Volume: calculated and measured

PrPS4 (I41/acd). In the lab it is 24.02 Å³/atom (diffraction). Calculations give 24.7 Å³/atom with r2SCAN.

Cs2AgZn(SCN)5 (Pmn21). Experiment gives 22.55 Å³/atom (293 K, diffraction). Calculations give 22.74 Å³/atom with r2SCAN and 21.51 Å³/atom with r²SCAN+rVV10.

BaGa2H2 (P-3m1). Experiment gives 17.40 Å³/atom (diffraction). Calculations give 17.97 Å³/atom with PBE, 17.5 Å³/atom with r2SCAN and 16.64 Å³/atom with PBEsol.

ZrN (Fm-3m). Experiment gives 11.99 Å³/atom (diffraction). Calculations give 11.84 Å³/atom with a learned potential, on a structure that the potential relaxed and DFT didn't, by a learned potential, on a structure that it relaxed and DFT didn't.

C8H10CuN8O6 (P-1). In the lab it is 10.11 Å³/atom (193 K, diffraction). Calculations give 9.68 Å³/atom with r²SCAN+rVV10.

C8H8N2O4S2 (P-1). In the lab it is 11.59 Å³/atom (143 K, diffraction). Calculations give 10.55 Å³/atom with r²SCAN+rVV10.

VRu (P4/mmm). Measurements give 13.55 Å³/atom (diffraction) and 13.54 Å³/atom (diffraction). Calculations give 13.09 Å³/atom with HSE06, 13.11 Å³/atom with PBEsol and 13.32 Å³/atom with r2SCAN.

C16H20N2O6 (P-1). In the lab it is 9.26 Å³/atom (173 K, diffraction) and 9.45 Å³/atom (293 K, diffraction). Calculations give 8.81 Å³/atom with r²SCAN+rVV10.

Ni2Ta11Se8 (Pnnm). In the lab it is 18.81 Å³/atom (293 K, diffraction). Calculations give 19.28 Å³/atom with r2SCAN.

Rb2SnAs2 (Ibam). Experiment gives 36.15 Å³/atom (diffraction). Calculations give 38.04 Å³/atom with PBE, 37.11 Å³/atom with HSE06 and 36.87 Å³/atom with r2SCAN.

SrAlF5 (P21/c). Experiment gives 12.76 Å³/atom (295 K, diffraction). Calculations give 12.44 Å³/atom with r²SCAN+rVV10 and 12.64 Å³/atom with r2SCAN.

stibivanite (VSb2O5) (C2/c). In the lab it is 14.76 Å³/atom (diffraction). Calculations give 14.38 Å³/atom with r²SCAN+U+rVV10, 15.14 Å³/atom with r²SCAN+U and 15.12 Å³/atom with r2SCAN.

A15 Ta3Au. Measurements give 17.78 Å³/atom (diffraction). Calculations give 16.93 Å³/atom with LDA, 17.72 Å³/atom with HSE06 and 17.68 Å³/atom with r2SCAN.

alpha-CrPO4. Experiment gives 11.74 Å³/atom (diffraction). Calculations give 11.82 Å³/atom with r2SCAN, 11.86 Å³/atom with r²SCAN+U and 11.75 Å³/atom with r²SCAN+U+rVV10.

Cs3Bi2 (C2/c). Experiment gives 50.91 Å³/atom (293 K, diffraction). Calculations give 54.42 Å³/atom with SevenNet-0 (machine-learned potential), 49.61 Å³/atom with PBEsol and 53.64 Å³/atom with PBE.

C18H10Cl2N2O4 (P21/c). Experiment gives 10.73 Å³/atom (300 K, diffraction) and 10.73 Å³/atom (305 K, diffraction). Calculations give 10.11 Å³/atom with rVV10, 9.974 Å³/atom with r²SCAN+D3(BJ) and 9.871 Å³/atom with PET-OMAD-S+D3(BJ) (machine-learned potential).